Simulation summary

| Compound | Symmetry | Functional | Formation energy from the elements [eV per atom] | measured |
|---|---|---|---|---|
| KF3 | I4/mcm | DFT-HSE06 | -1.3 | - |
| LaBe2N2 | P4/mbm | DFT-r2SCAN | -1.3 | - |
| DyIr3B2 | P6/mmm | DFT-r2SCAN | -0.8 | - |
| CsZnPO4 (cesium zinc phosphate) | Pnma | r2SCAN+rVV10 | -2.3 | - |
| Ti2Ni2InSb | P-4m2 | DFT-r2SCAN | -0.5 | - |
| TlTa2S4 | R-3m | r2SCAN+rVV10 | -1.1 | - |
| IrPdBe2 | Fm-3m | DFT-r2SCAN | -0.6 | - |
| La3SbO6 | Cmc21 | DFT-HSE06 | -3.0 | - |
| KBiF4 | R-3m | DFT-r2SCAN | -2.8 | - |
| YPdGa | Pnma | DFT-r2SCAN | -0.9 | - |
| CsCuO | Cmcm | rev-vdW-DF2 | -1.1 | - |
| Na3MoO3F3 | R3 | DFT-r2SCAN | -2.6 | - |
| Ni2CoO4 | Cmmm | DFT-r2SCAN | -1.1 | - |
| Li3BiSe2Br2 | R-3m | r2SCAN+D4 | -1.3 | - |
| AgBaLuSe3 | Cmcm | r2SCAN+rVV10 | -1.8 | - |
| ScRh3 | Pm-3m | DFT-r2SCAN | -0.6 | formation enthalpy -206.8 kJ/mol (powder, direct synthesis calorimetry) |
| ScZrTc4 | F-43m | DFT-r2SCAN | -0.3 | - |
| TlThI | P4/nmm | r2SCAN+rVV10 | -0.5 | - |
| Ga2Si4O11 | P1 | DFT-r2SCAN | -2.7 | - |
| (POBr3)(Br2)3 | P63 | r2SCAN+D4 | -0.4 | - |
| InBrF2 | C2/m | optB86b-vdW | -2.0 | - |
| Ba3SnO | Imma | DFT-HSE06 | -1.5 | - |
| Ag2HgF4 | Pbam | r2SCAN+rVV10 | -1.3 | - |
| LaCuSn | P63/mmc | DFT-r2SCAN | -0.7 | - |
| K2Lu3Zn6Ge4 | P-3m1 | DFT-r2SCAN | -0.4 | - |
| SrSi(PO4)2 | C2/m | DFT-r2SCAN | -2.8 | - |
| Ti6Si2B | P-62m | DFT-r2SCAN | -0.7 | - |
| Nb2Se | P4/nmm | DFT-r2SCAN | -0.6 | - |
| Tc2Pt | R-3m | DFT-PBE | -0.2 | - |
| Cd5Se4I2 | Pm | optB86b-vdW | -0.5 | - |
| ordered Cs0.5K0.5MgF3 | P63/mmc | DFT-r2SCAN | -3.5 | - |
| CdB21N21 | P-6 | r2SCAN+D4 | -1.3 | - |